- Sc4InN5 [Immm], (010) biaxial strain, ε_∥ = +1.6%, ε_⊥ = 0: DFT (PBEsol) theoretical band gap E_g 0.50 eV
- Pd3Co5Si8 [Cm]: DFT (r2SCAN) theoretical band gap E_g 0.00 eV
- La2CoO4 [I4/mmm]: DFT (PBEsol) theoretical band gap E_g 0.00 eV
- HfSiO4 [R-3m], +1.5% biaxial strain parallel to (0001): GW (G₀W₀@PBE) theoretical band gap E_g 6.96 eV; vs experiment: unstrained HfSiO4 (amorphous): band gap = 6.0 eV
- KBi2TaO6 [P4mm]: HSEsol theoretical band gap E_g 2.67 eV
- K2CaH2Cl2 [P4/mmm]: HSE06@PBE theoretical band gap E_g 4.80 eV
- CdMnCl4, sheet, in-plane uniaxial ε = +1%, ⊥ shortest lattice translation: hybrid DFT (HSE06) theoretical band gap E_g 4.63 eV
- Ba2LaRuO6 [P-1]: DFT (r2SCAN) theoretical band gap E_g 0.98 eV
- Hf5ZrCN5 [Cm], -2.4% uniaxial strain along [001]: r2SCAN+rVV10 theoretical band gap E_g 0.00 eV
- CrOCl [P2/c]: DFT-LDA theoretical band gap E_g 1.20 eV; vs experiment: CrOCl (Pmmn): band gap = 2.8 eV
- CsScCl4 [P4_2/nmc], +2% biaxial strain parallel to (001): hybrid DFT (HSE06) theoretical band gap E_g 6.26 eV
- SiGa [Pm-3m]: DFT (PBE) theoretical band gap E_g 0.00 eV
- Ba2PbSn3O9 [P4/mmm], at 5 GPa: mBJ theoretical band gap E_g 3.12 eV
- GaAl2P3 [C222_1]: PBE0@PBE theoretical band gap E_g 2.90 eV
- CuGaAsCl [I2_12_12_1], (100) biaxial strain, ε_∥ = -2.4%, ε_⊥ = 0: PBE+D2 theoretical band gap E_g 0.31 eV
- C [Fd-3m], +1.2% biaxial strain parallel to (001): GW (G₀W₀@PBE) theoretical band gap E_g 5.05 eV; vs experiment: unstrained C (diamond, Fd-3m): band gap = 5.4 eV (300 K)
- MnRuAs [P-62m], at 3 GPa: DFT (PBE) theoretical band gap E_g 0.00 eV
- GaSbCl [P-3m1]: PBE+D3(BJ) theoretical band gap E_g 0.00 eV
- Sr2AlBiO6 [Fm-3m], fixed Sr2AlTaO6 cell: hybrid DFT (HSE06) theoretical band gap E_g 2.10 eV
- RbF [Fm-3m], under uniaxial strain of +2% in the [110] direction: hybrid DFT (HSE06) theoretical band gap E_g 8.02 eV; vs experiment: unstrained RbF (cubic NaCl, Fm-3m): band gap = 10.0 eV
- Se [P3_121]: hybrid DFT (HSE06) theoretical band gap E_g 1.11 eV; vs experiment: band gap = 1.74 eV (hexagonal, 300 K, direct)
- Co4HfZrSi4 [C2/m], under uniaxial strain of -3% in the [100] direction: optB86b-vdW theoretical band gap E_g 0.00 eV
- Ba2ZrSnO6 [P4/mmm], -1% uniaxial strain along [001]: HSE06@PBE theoretical band gap E_g 4.10 eV; vs experiment: unstrained BaZr0.5Sn0.5O3 (alloy, Pm-3m): band gap = 4.2 eV (UV-vis diffuse reflectance at room temperature)
- Li4PCl [R-3m], +2% biaxial strain parallel to (0001): r2SCAN0 theoretical band gap E_g 2.40 eV